Simulation summary

Crystal & Space group & System & measured & Theory & Remark & Result \\
\hline
TiGeO4 & P21/c & -3% uniaxial strain along [100] & - & PET-MAD-S 1.6+D3(BJ) (machine-learned potential) & - & E_strained − E_unstrained 7.007 meV atom⁻¹; longitudinal stress in uniaxial tension (+) or compression (−) -7.474 GPa \\
Cd2SSe & R-3m & - & - & GGA-PBEsol & - & mass per unit volume 6.626 g/cm³; average nearest-neighbor distance 2.743 Å; a-axis lattice constant 3.900 Å; length of lattice vector c 19.16 Å; Cd-site bond length averaged over the 6 nearest neighbours 2.761 Å \\
cristobalite-type BPO4 & I-4 & +1% uniaxial strain along [100] & unstrained BPO4 (I-4): volume 10.38 Å³/atom (diffraction) & PBE+D3(BJ) & - & mean atomic volume 10.2 Å3/atom \\
Sn2SbAuTe5 & P3m1 & - & - & PET-OMAD-S (machine-learned potential) & - & mean atomic volume 28.7 Å3/atom \\
HfTe2 & - & sheet & - & r²SCAN & - & electron affinity (EA) 4.74 eV \\
WMo & Cmmm & - & - & DFT-LDA & - & mean atomic volume 15.3 Å3/atom \\
hexagonal-diamond germanium & - & - & highest zone-centre phonon 299 cm⁻¹ (4-layer polytype, powder, Raman) & PET-OMat-S (machine-learned potential) & without LO-TO splitting & top zone-centre optical mode 277 cm^-1 \\
AlGa5Sb6 & P3m1 & at 1.5 GPa & - & r²SCAN & - & m_e* 0.05 m_0 \\
PtPdPI & P3m1 & on the lattice of PdPtAsI & - & r²SCAN & - & DOS within ~0.2 eV of E_F 0.711 states/eV per atom \\
YGaAl4N6 & Cm & +1% biaxial strain in the (001) plane, other dimensions held & - & GGA-PBE & - & average nearest-neighbor distance 1.938 Å; minimum first-shell coordination distance d_min of Y 2.153 Å; longest Y bond length in the first coordination shell 2.322 Å \\
ZrZnO2Br2 & P4mm & - & - & PBE+D3(BJ) & - & lowest q = 0 optical phonon frequency ν_opt (minus sign if imaginary) -77.16 cm^-1 \\
ordered MoS1.5Se0.5 & P3m1 & -3% uniaxial strain along [1-100] & - & PBE+D3(BJ) & - & mean atomic volume 17.5 Å3/atom \\
Mg2ZnO3 & P-3m1 & - & - & DFT-LDA & - & lowest q = 0 optical phonon frequency ν_opt (minus sign if imaginary) 157.2 cm^-1 \\
Pd2PtVSi4 & Pm & - & - & GGA-PBE & - & E_f -0.49 eV per atom \\
Li2MnNbO4 & Imma & +0.75% biaxial strain in the (010) plane & - & GGA-PBE & - & DOS within ~0.4 eV of E_F 0.198 states/eV per atom; spin polarization near the Fermi level -36.18 %; largest local magnetic moment (spin contribution) 3.966 μB; E_strained − E_unstrained 0.650 meV atom⁻¹; half-trace of the in-plane stress tensor (compression negative) 1.415 GPa \\
Na2PbO2 (sodium plumbite) & P212121 & - & - & HSE06@PBE & - & computed E_gap 3.21 eV \\
zinc-blende ZnSe & - & +1% biaxial strain in the (111) plane & - & PBE+D3(BJ) & - & E_strained − E_unstrained 1.506 meV atom⁻¹; half-trace of the in-plane stress tensor (compression negative) 1.260 GPa \\
Al3PAs2 & I-4m2 & +2.4% uniaxial strain along [001] & - & HSE06@PBE & - & computed minimum direct band gap 2.576 eV \\
Al2LuYO6 & P-3m1 & +1% biaxial strain in the (10-10) plane & - & r²SCAN & - & length of lattice vector c 11.55 Å; mass per unit volume 5.896 g/cm³; average nearest-neighbor distance 1.932 Å; minimum first-shell coordination distance d_min of Lu 2.224 Å; longest Lu bond length in the first coordination shell 2.235 Å; out-of-plane strain normal to (10-10) -1.009 % \\
Sc3Ge2Cl & P-3m1 & - & - & PET-OMAD-S (machine-learned potential) & - & lowest q = 0 optical phonon frequency ν_opt (minus sign if imaginary) 87.02 cm^-1 \\
GaPI & P-3m1 & - & - & PBE+D3(BJ) & - & E_f -0.01 eV per atom \\
Y3Al4N7 & C2/m & - & - & r²SCAN & - & mean atomic volume 11.4 Å3/atom \\
Be (beryllium) & P63/mmc & at 16 GPa & Be (P63/mmc) at ambient pressure: volume 8.11 Å³/atom (diffraction) & GGA-PBE & - & mean atomic volume 7.2 Å3/atom \\
Co2Fe3Ti & Cmmm & -3% biaxial strain in the (010) plane, other dimensions held & - & EAM (force field) & - & E_strained − E_unstrained 30.44 meV atom⁻¹; half-trace of the in-plane stress tensor (compression negative) -14.51 GPa \\
Nb3Ta2C2N3 & Amm2 & +1.2% biaxial strain in the (001) plane & - & r²SCAN & - & a-axis lattice constant 2.901 Å; lattice constant b 3.032 Å; length of lattice vector c 25.66 Å; mass per unit volume 10.40 g/cm³; average nearest-neighbor distance 2.246 Å; minimum first-shell coordination distance d_min of N 2.221 Å \\
ordered TiSe1.5Te0.5 & P3m1 & - & - & PBE+rVV10L & - & mean atomic volume 23.7 Å3/atom \\
ReNbS2Se2 & P3m1 & - & - & DFT-LDA & - & net magnetization 0.00 μB/atom \\
In2O3 (indium oxide) & Pnma & - & - & r²SCAN & - & energy difference ΔE with respect to the Ia-3 phase 223.8 meV atom⁻¹ \\
LaCrSeO6 & P-31c & - & - & r²SCAN & - & largest local magnetic moment (spin contribution) 2.800 μB \\
Cd3SeTe2 & I-4m2 & -2.4% uniaxial strain along [100] & - & bond-order (force field) & - & E_strained − E_unstrained 2.566 meV atom⁻¹; longitudinal stress in uniaxial tension (+) or compression (−) -1.044 GPa \\
PtSiCSn & P3m1 & +1.5% biaxial strain in the (0001) plane, other dimensions held & - & r2SCAN+rVV10 & - & DOS within ~0.2 eV of E_F 0.298 states/eV per atom \\
Cu2ZrHfSi4 & P4mm & +2% biaxial strain in the (001) plane & - & GGA-PBEsol & - & DOS within ~0.2 eV of E_F 0.406 states/eV per atom \\